Crystal  Space group  measured  Method  Result
LiRuMoO6  R3  -  r²SCAN  net magnetic moment μ 0.00 μ_B/atom
YNiAl3  Pnma  formation enthalpy = -0.6198 eV/atom (high-temperature direct synthesis calorimetry)  r²SCAN  formation enthalpy -0.63 eV atom⁻¹